Computed values

Compound, Symmetry, Theory, Result, experimental value
Ag3BiCd2O6, C2/m, r2SCAN, plasma energy ħω_p 0.49 eV; Fermi velocity vF (rms) 1.93 ×10⁵ m/s; interconnect figure of merit ρλ 536 ×10⁻¹⁶ Ω m²; smallest intraband plasma frequency 0.46 eV; highest plasma frequency ωp in any direction 0.53 eV; electrical resistivity times electron mean free path (ρ·λ) for transport along the best axis 453 ×10⁻¹⁶ Ω m², -
MgAg4, Immm, r2SCAN, plasma energy ħω_p 8.08 eV; Fermi velocity vF (rms) 12.9 ×10⁵ m/s; interconnect figure of merit ρλ 10.0 ×10⁻¹⁶ Ω m²; smallest intraband plasma frequency 7.97 eV; highest plasma frequency ωp in any direction 8.18 eV; electrical resistivity times electron mean free path (ρ·λ) for transport along the best axis 9.73 ×10⁻¹⁶ Ω m², -
AgGeTeS, Cm, r2SCAN+rVV10, plasma energy ħω_p 3.52 eV; Fermi velocity vF (rms) 8.33 ×10⁵ m/s; interconnect figure of merit ρλ 35.8 ×10⁻¹⁶ Ω m²; smallest intraband plasma frequency 0.67 eV; highest plasma frequency ωp in any direction 5.85 eV; electrical resistivity times electron mean free path (ρ·λ) for transport along the best axis 13.5 ×10⁻¹⁶ Ω m², -
LaScPt2Al, I-4m2, r2SCAN, plasma energy ħω_p 3.64 eV; Fermi velocity vF (rms) 3.64 ×10⁵ m/s; interconnect figure of merit ρλ 14.8 ×10⁻¹⁶ Ω m²; smallest intraband plasma frequency 2.41 eV; highest plasma frequency ωp in any direction 4.12 eV; electrical resistivity times electron mean free path (ρ·λ) for transport along the best axis 11.6 ×10⁻¹⁶ Ω m², -
Pd6Sn2Se, P-62m, r2SCAN, plasma energy ħω_p 4.15 eV; Fermi velocity vF (rms) 6.46 ×10⁵ m/s; interconnect figure of merit ρλ 19.2 ×10⁻¹⁶ Ω m²; smallest intraband plasma frequency 4.09 eV; highest plasma frequency ωp in any direction 4.26 eV; electrical resistivity times electron mean free path (ρ·λ) for transport along the best axis 17.4 ×10⁻¹⁶ Ω m², -
La2Rh2Al, C2/c, r2SCAN, plasma energy ħω_p 2.24 eV; Fermi velocity vF (rms) 3.36 ×10⁵ m/s; interconnect figure of merit ρλ 35.9 ×10⁻¹⁶ Ω m²; smallest intraband plasma frequency 1.96 eV; highest plasma frequency ωp in any direction 2.50 eV; electrical resistivity times electron mean free path (ρ·λ) for transport along the best axis 28.9 ×10⁻¹⁶ Ω m², -
In, Fm-3m, r2SCAN, plasma energy ħω_p 10.65 eV; Fermi velocity vF (rms) 15.7 ×10⁵ m/s; interconnect figure of merit ρλ 7.17 ×10⁻¹⁶ Ω m², In (I4/mmm): plasma energy 10.9 eV (unrestricted Drude plus two-Lorentz fit)
Sr2ZnGa4Ge3, P-4m2, r2SCAN, plasma energy ħω_p 5.18 eV; Fermi velocity vF (rms) 9.99 ×10⁵ m/s; interconnect figure of merit ρλ 19.7 ×10⁻¹⁶ Ω m²; smallest intraband plasma frequency 1.24 eV; highest plasma frequency ωp in any direction 6.29 eV; electrical resistivity times electron mean free path (ρ·λ) for transport along the best axis 13.6 ×10⁻¹⁶ Ω m², -
RuRh, P-3m1, r2SCAN, plasma energy ħω_p 7.41 eV; Fermi velocity vF (rms) 5.23 ×10⁵ m/s; interconnect figure of merit ρλ 5.20 ×10⁻¹⁶ Ω m²; smallest intraband plasma frequency 6.01 eV; highest plasma frequency ωp in any direction 8.02 eV; electrical resistivity times electron mean free path (ρ·λ) for transport along the best axis 4.47 ×10⁻¹⁶ Ω m², -
LaCuPb, P6_3/mmc, r2SCAN, plasma energy ħω_p 1.99 eV; Fermi velocity vF (rms) 4.96 ×10⁵ m/s; interconnect figure of merit ρλ 65.9 ×10⁻¹⁶ Ω m²; smallest intraband plasma frequency 1.35 eV; highest plasma frequency ωp in any direction 2.24 eV; electrical resistivity times electron mean free path (ρ·λ) for transport along the best axis 53.4 ×10⁻¹⁶ Ω m², -
ScMnRhSi2, I-4m2, r2SCAN, plasma energy ħω_p 2.49 eV; Fermi velocity vF (rms) 3.31 ×10⁵ m/s; interconnect figure of merit ρλ 28.0 ×10⁻¹⁶ Ω m²; smallest intraband plasma frequency 2.38 eV; highest plasma frequency ωp in any direction 2.69 eV; electrical resistivity times electron mean free path (ρ·λ) for transport along the best axis 23.0 ×10⁻¹⁶ Ω m², -
Sc8O3N5, R-3m, r2SCAN, plasma energy ħω_p 5.46 eV; Fermi velocity vF (rms) 7.67 ×10⁵ m/s; interconnect figure of merit ρλ 12.8 ×10⁻¹⁶ Ω m²; smallest intraband plasma frequency 5.30 eV; highest plasma frequency ωp in any direction 5.54 eV; electrical resistivity times electron mean free path (ρ·λ) for transport along the best axis 12.6 ×10⁻¹⁶ Ω m², -
Ti8Pt7Al15, Imm2, r2SCAN, plasma energy ħω_p 0.57 eV; Fermi velocity vF (rms) 1.38 ×10⁵ m/s; interconnect figure of merit ρλ 229 ×10⁻¹⁶ Ω m²; smallest intraband plasma frequency 0.55 eV; highest plasma frequency ωp in any direction 0.59 eV; electrical resistivity times electron mean free path (ρ·λ) for transport along the best axis 220 ×10⁻¹⁶ Ω m², -
MgRhPd14, Amm2, r2SCAN, plasma energy ħω_p 4.48 eV; Fermi velocity vF (rms) 3.23 ×10⁵ m/s; interconnect figure of merit ρλ 10.2 ×10⁻¹⁶ Ω m²; smallest intraband plasma frequency 3.82 eV; highest plasma frequency ωp in any direction 4.80 eV; electrical resistivity times electron mean free path (ρ·λ) for transport along the best axis 8.95 ×10⁻¹⁶ Ω m², -
La2Co2GaC, Immm, r2SCAN, plasma energy ħω_p 2.36 eV; Fermi velocity vF (rms) 2.71 ×10⁵ m/s; interconnect figure of merit ρλ 26.2 ×10⁻¹⁶ Ω m²; smallest intraband plasma frequency 2.07 eV; highest plasma frequency ωp in any direction 2.72 eV; electrical resistivity times electron mean free path (ρ·λ) for transport along the best axis 22.2 ×10⁻¹⁶ Ω m², -
La4Rh2Pd, I-42d, r2SCAN, plasma energy ħω_p 1.47 eV; Fermi velocity vF (rms) 3.79 ×10⁵ m/s; interconnect figure of merit ρλ 94.1 ×10⁻¹⁶ Ω m²; smallest intraband plasma frequency 1.38 eV; highest plasma frequency ωp in any direction 1.52 eV; electrical resistivity times electron mean free path (ρ·λ) for transport along the best axis 91.8 ×10⁻¹⁶ Ω m², -
SrNiRuB2, I-4m2, r2SCAN, plasma energy ħω_p 1.72 eV; Fermi velocity vF (rms) 3.76 ×10⁵ m/s; interconnect figure of merit ρλ 65.9 ×10⁻¹⁶ Ω m²; smallest intraband plasma frequency 1.18 eV; highest plasma frequency ωp in any direction 1.94 eV; electrical resistivity times electron mean free path (ρ·λ) for transport along the best axis 53.7 ×10⁻¹⁶ Ω m², -
Zr3Ni6Si5, Pmmn, r2SCAN, plasma energy ħω_p 2.24 eV; Fermi velocity vF (rms) 2.34 ×10⁵ m/s; interconnect figure of merit ρλ 25.3 ×10⁻¹⁶ Ω m²; smallest intraband plasma frequency 1.49 eV; highest plasma frequency ωp in any direction 3.07 eV; electrical resistivity times electron mean free path (ρ·λ) for transport along the best axis 14.4 ×10⁻¹⁶ Ω m², -
Sc3NbO, Pm-3m, r2SCAN, plasma energy ħω_p 3.66 eV; Fermi velocity vF (rms) 3.25 ×10⁵ m/s; interconnect figure of merit ρλ 13.0 ×10⁻¹⁶ Ω m²; spin polarization of the current -9 %, -
Zr4O, Pm-3m, r2SCAN, plasma energy ħω_p 4.77 eV; Fermi velocity vF (rms) 5.01 ×10⁵ m/s; interconnect figure of merit ρλ 11.1 ×10⁻¹⁶ Ω m², -
SrMgSn3, I-4m2, r2SCAN, plasma energy ħω_p 3.41 eV; Fermi velocity vF (rms) 5.40 ×10⁵ m/s; interconnect figure of merit ρλ 27.2 ×10⁻¹⁶ Ω m²; smallest intraband plasma frequency 2.84 eV; highest plasma frequency ωp in any direction 4.33 eV; electrical resistivity times electron mean free path (ρ·λ) for transport along the best axis 18.2 ×10⁻¹⁶ Ω m², -
La2Rh4CuP3, P-4m2, r2SCAN, plasma energy ħω_p 3.05 eV; Fermi velocity vF (rms) 3.83 ×10⁵ m/s; interconnect figure of merit ρλ 21.7 ×10⁻¹⁶ Ω m²; smallest intraband plasma frequency 1.98 eV; highest plasma frequency ωp in any direction 3.46 eV; electrical resistivity times electron mean free path (ρ·λ) for transport along the best axis 16.6 ×10⁻¹⁶ Ω m², -
Ni8Ir2Ge, C2/m, r2SCAN, plasma energy ħω_p 2.88 eV; Fermi velocity vF (rms) 1.84 ×10⁵ m/s; interconnect figure of merit ρλ 13.5 ×10⁻¹⁶ Ω m²; smallest intraband plasma frequency 2.57 eV; highest plasma frequency ωp in any direction 3.20 eV; electrical resistivity times electron mean free path (ρ·λ) for transport along the best axis 11.0 ×10⁻¹⁶ Ω m², -
Y6C2AsS3, C2/m, r2SCAN, plasma energy ħω_p 3.20 eV; Fermi velocity vF (rms) 6.96 ×10⁵ m/s; interconnect figure of merit ρλ 34.5 ×10⁻¹⁶ Ω m²; smallest intraband plasma frequency 2.75 eV; highest plasma frequency ωp in any direction 3.55 eV; electrical resistivity times electron mean free path (ρ·λ) for transport along the best axis 28.5 ×10⁻¹⁶ Ω m², -
YRhGa5, P4/mmm, r2SCAN, plasma energy ħω_p 5.17 eV; Fermi velocity vF (rms) 8.36 ×10⁵ m/s; interconnect figure of merit ρλ 16.3 ×10⁻¹⁶ Ω m²; smallest intraband plasma frequency 4.39 eV; highest plasma frequency ωp in any direction 5.52 eV; electrical resistivity times electron mean free path (ρ·λ) for transport along the best axis 14.4 ×10⁻¹⁶ Ω m², -
MgGaBi, Pnma, r2SCAN+rVV10, plasma energy ħω_p 2.69 eV; Fermi velocity vF (rms) 6.44 ×10⁵ m/s; interconnect figure of merit ρλ 47.6 ×10⁻¹⁶ Ω m²; smallest intraband plasma frequency 2.21 eV; highest plasma frequency ωp in any direction 3.01 eV; electrical resistivity times electron mean free path (ρ·λ) for transport along the best axis 38.0 ×10⁻¹⁶ Ω m², -
Ba3LaCd4, P4/mmm, r2SCAN, plasma energy ħω_p 3.30 eV; Fermi velocity vF (rms) 4.96 ×10⁵ m/s; interconnect figure of merit ρλ 23.4 ×10⁻¹⁶ Ω m²; smallest intraband plasma frequency 2.26 eV; highest plasma frequency ωp in any direction 3.71 eV; electrical resistivity times electron mean free path (ρ·λ) for transport along the best axis 18.7 ×10⁻¹⁶ Ω m², -
Ti2Nb6Rh, C2/m, r2SCAN, plasma energy ħω_p 4.07 eV; Fermi velocity vF (rms) 3.04 ×10⁵ m/s; interconnect figure of merit ρλ 9.92 ×10⁻¹⁶ Ω m²; smallest intraband plasma frequency 3.82 eV; highest plasma frequency ωp in any direction 4.39 eV; electrical resistivity times electron mean free path (ρ·λ) for transport along the best axis 8.79 ×10⁻¹⁶ Ω m², -
Rh3InC, Pm-3m, r2SCAN, plasma energy ħω_p 1.10 eV; Fermi velocity vF (rms) 1.94 ×10⁵ m/s; interconnect figure of merit ρλ 94.2 ×10⁻¹⁶ Ω m², -
Rh3SnB, P4/mbm, r2SCAN, plasma energy ħω_p 1.23 eV; Fermi velocity vF (rms) 2.34 ×10⁵ m/s; interconnect figure of merit ρλ 84.8 ×10⁻¹⁶ Ω m²; smallest intraband plasma frequency 1.03 eV; highest plasma frequency ωp in any direction 1.32 eV; electrical resistivity times electron mean free path (ρ·λ) for transport along the best axis 75.2 ×10⁻¹⁶ Ω m², -
Sn3TeSe3, P2_1/m, r2SCAN+rVV10, plasma energy ħω_p 2.61 eV; Fermi velocity vF (rms) 4.95 ×10⁵ m/s; interconnect figure of merit ρλ 38.6 ×10⁻¹⁶ Ω m²; smallest intraband plasma frequency 2.27 eV; highest plasma frequency ωp in any direction 2.95 eV; electrical resistivity times electron mean free path (ρ·λ) for transport along the best axis 29.0 ×10⁻¹⁶ Ω m², -
Sr2Au4ZnAl3, P-4m2, r2SCAN, plasma energy ħω_p 4.82 eV; Fermi velocity vF (rms) 6.26 ×10⁵ m/s; interconnect figure of merit ρλ 14.0 ×10⁻¹⁶ Ω m²; smallest intraband plasma frequency 3.87 eV; highest plasma frequency ωp in any direction 5.23 eV; electrical resistivity times electron mean free path (ρ·λ) for transport along the best axis 11.6 ×10⁻¹⁶ Ω m², -